1. Rh$_5$Ni (space group P4/mmm): DFT-r2SCAN volume 13.2 Å³/atom
2. CsKPdI2Cl2 (space group P2/m): DFT-HSE06 volume 39.2 Å³/atom
3. ZrAlC2 (space group P4/mmm): HISS+SOC volume 11.6 Å³/atom
4. MoSi2-type Ti$_2$Pd (space group I4/mmm), -1.5% uniaxial strain along [100]: DFT-PBEsol volume 15.4 Å³/atom; vs measured: unstrained Ti2Pd (I4/mmm): volume 16.00 Å³/atom (diffraction)